{"formula": "palladium nickel silicide PdNiSi2", "sg": "P21", "xc": "DFT (PBE)", "shortest distance between two atoms [Å]": 2.420}
{"formula": "ordered SnS1.5Se0.5", "sg": "Cm", "case": "two-dimensional crystal, 1 layer", "xc": "PBE+D3(BJ)", "hole mass (harmonic mean over directions) [m_e]": 0.467}
{"formula": "TiSiC2", "sg": "P3m1", "case": "As substituting for C (next to 1 Si and 3 Ti), under -1.5% of biaxial strain in the (0001) plane (on the ordered crystal's own axes), 1 in 16", "xc": "revTPSS", "remark": "doubtful: it includes the strain energy of another functional's geometry", "substitution energy [eV]": 2.21}
{"formula": "ordered In0.5Ga0.5Se", "sg": "P-3m1", "xc": "MACE-MPA-0+D3(BJ) (machine-learned potential)", "volume [Å³ per atom]": 27.5}
{"formula": "tungsten titanium oxide WTiO4", "sg": "P21/c", "xc": "PET-OMat-S (machine-learned potential)", "shear modulus (Hill average) [GPa]": 92.99, "Young's modulus (Hill average) [GPa]": 242.7, "Poisson's ratio (Hill average)": 0.305, "longitudinal speed of sound in a polycrystal [km/s]": 6.845, "transverse speed of sound in a polycrystal [km/s]": 3.627, "elastic Debye temperature [K]": 533.5}
{"formula": "Mo4SSe3Te4", "sg": "Pm", "xc": "TPSS", "calculated widest gap near the Fermi level [eV]": 0.393, "calculated gap between filled and empty levels [eV]": 0.393}
{"formula": "In3Sn", "sg": "Fm-3m", "experimental value": "In3Sn (I4/mmm): band gap = 0 eV (a metal, no gap)", "xc": "r2SCAN meta-GGA", "calculated band gap [eV]": 0.00}
{"formula": "Zn3Mg2S3Se2", "sg": "R3m", "case": "(11-20) facet, 3.9 Å film", "xc": "PW91", "ionization energy [eV]": 6.18}
{"formula": "sodium copper oxide NaCuO", "sg": "I4/mmm", "case": "neutral O vacancy defect (Vac_O), 36-atom cell", "xc": "DFT (PBE)", "largest shift of a host atom [Å]": 0.157}
{"formula": "B1 aluminum nitride", "experimental value": "AlN (P63mc): band gap = 6.02 eV (298 K, direct)", "xc": "HSE06@PBE", "calculated band gap [eV]": 5.98}
{"formula": "rock-salt zinc oxide", "sg": "Fm-3m", "case": "Al dopant on a Zn site (Al_Zn), 1 in 16", "xc": "DFT (PBE)", "substitution energy [eV]": -2.61}
{"formula": "CdZnSe2", "sg": "P3m1", "xc": "DFT (PBEsol)", "volume [Å³ per atom]": 25.2}
{"formula": "W-Mo compound WMo2", "sg": "Fmmm", "case": "(001) facet, 20.0 Å film", "xc": "DFT (PBE)", "density of states within about 0.2 eV of the Fermi level [states/eV per atom]": 0.714}
{"formula": "Sc2GaN3", "sg": "Cmc21", "case": "(100) surface, 16.1 Å film", "xc": "PET-OMat-S (machine-learned potential)", "surface energy [J/m²]": 1.41}
{"formula": "GeSb2Te4 (GST124)", "sg": "R3m", "case": "S dopant on a Te site (S_Te) (next to 3 Sb), 1 in 16", "xc": "r2SCAN meta-GGA", "lattice constant a [Å]": 4.231, "lattice constant c [Å]": 43.42, "mean distance from the doped site to its 3 nearest neighbours [Å]": 2.683, "change in volume per atom [%]": -0.871}
{"formula": "strontium zirconium titanium oxide Sr2ZrTiO6", "sg": "Fm-3m", "xc": "PBEsol+U", "volume [Å³ per atom]": 12.9}
{"formula": "body-centered cubic niobium", "case": "(001) facet, 4.9 Å film", "experimental value": "Nb (Im-3m): mean surface energy = 2.1 J/m² (high temperature, near melting point)", "xc": "CHGNet 0.3.0 (machine-learned potential)", "surface energy [J/m²]": 1.98}
{"formula": "CoCuSi4", "sg": "R-3m", "case": "Ni substituting for Co, 1 in 4", "xc": "DFT (PBEsol)", "density of states within about 0.4 eV of the Fermi level [states/eV per atom]": 0.295}
{"formula": "MnPS3 (manganese phosphorus trisulfide)", "sg": "C2/m", "case": "two-dimensional crystal, 2 layers", "xc": "optB88-vdW", "remark": "not the ground state", "largest spin moment on one atom [μB]": 4.465}
{"formula": "α-CsCl", "sg": "Pm-3m", "case": "(110) surface, 17.2 Å film", "xc": "DFT (PBEsol)", "mean distance to the nearest neighbour [Å]": 3.483, "distance between the film's outermost nuclei [Å]": 14.27, "shortest distance between two atoms [Å]": 3.464}
{"formula": "ordered Ca0.5Sr0.5O2", "sg": "I422", "case": "(100) facet, 12.1 Å film", "xc": "DFT (PBE)", "electron affinity [eV]": 1.35}
{"formula": "vanadium molybdenum telluride VMo3Te8", "sg": "Pm", "xc": "r2SCAN+D3(BJ)", "volume [Å³ per atom]": 24.9}
{"formula": "Ge3Si3P4As2", "sg": "Cm", "xc": "SevenNet-0+D3(BJ) (machine-learned potential)", "bulk modulus [GPa]": 45}
{"formula": "SnGeBi4Se8", "sg": "Cm", "xc": "r2SCAN+D3(BJ)", "mean spacing of the layers [Å]": 13.44}
{"formula": "Ru-Al compound Ru2Al3", "case": "(001)-cut slab, about 14 Å thick, with Ge for the outermost Al", "xc": "rSCAN", "work function [eV]": 4.61}
{"formula": "magnesium zinc oxide Mg3Zn4O7", "sg": "R3m", "case": "neutral Mg-on-Zn antisite defect (Mg_Zn) (site 4 of 4), 42-atom cell, from the pure elements", "xc": "PET-OMat-S (machine-learned potential)", "formation energy [eV]": -2.36}
{"formula": "orthorhombic tridymite (silica)", "sg": "C2221", "case": "(110) facet, 4.4 Å film", "experimental value": "bulk SiO2 (P42/mnm): optical gap = 8.75 eV (single crystal, 290 K, optical absorption threshold)", "xc": "PBE+D3", "calculated smallest direct gap [eV]": 5.552}
{"formula": "Al2Ga3AsSb4", "sg": "Imm2", "case": "(100) facet, 4.3 Å film", "xc": "DFT (PBEsol)", "ionization energy [eV]": 4.92}
{"formula": "gadolinium nickel silicide GdNiSi", "sg": "P4/nmm", "xc": "DFT (PBEsol)", "formation energy [eV per atom]": -0.82}
{"formula": "Hf2ZrCN2", "sg": "C2", "xc": "MACE-MPA-0 (machine-learned potential)", "shear modulus (Hill average) [GPa]": 176.0, "Young's modulus (Hill average) [GPa]": 437.1, "highest zone-centre vibration of the computed cell [cm⁻¹]": 600.0, "energy of mixing from ZrHf2N3 and ZrHf2C3 in the Immm structure [meV/atom]": -64.81}
{"formula": "Cd2Mg2Se3S", "sg": "Cm", "xc": "PET-OMAD-S (machine-learned potential)", "volume [Å³ per atom]": 26.2}
{"formula": "cobalt nickel silicide CoNiSi4", "sg": "P4/nmm", "xc": "DFT (PBEsol)", "density of states within about 0.4 eV of the Fermi level [states/eV per atom]": 0.193}